DFT results

Calculations on Cr3GaO (Pm-3m) with PBE yield a volume of 11 Å³ per atom.
Calculations on rock salt scandium nitride (Fm-3m) (+1% uniaxial strain along [001]) with AM05 yield a volume of 11 Å³ per atom. Experiment gives unstrained ScN (Fm-3m) a volume of 11.46 Å³/atom (diffraction).
Calculations on triclinic Hg3FeO3F3 (P1) with PBE+U yield a volume of 15 Å³ per atom.
Calculations on tetragonal BaCaTi2O6 (P4/mmm) with PBE yield a volume of 12 Å³ per atom.
Calculations on tetragonal RhNiAl2 (P4/mmm) (at 3 GPa) with MACE-MPA-0 (machine-learned potential) yield a volume of 13 Å³ per atom.
Calculations on Li7TaO6 (R3) (-0.5% uniaxial strain along [0001]) with MACE-MPA-0 (machine-learned potential) yield a volume of 10 Å³ per atom.
Calculations on MgSiO3 (R3c) (-1.5% uniaxial strain along [0001]) with PBEsol yield a volume of 8 Å³ per atom. When unstrained MgSiO3 (Pbca) is measured, the volume is 10.41 Å³/atom (diffraction).
Calculations on LaBiAl2O6 (R32) (+2% biaxial strain in the (0001) plane) with r²SCAN yield a volume of 11 Å³ per atom.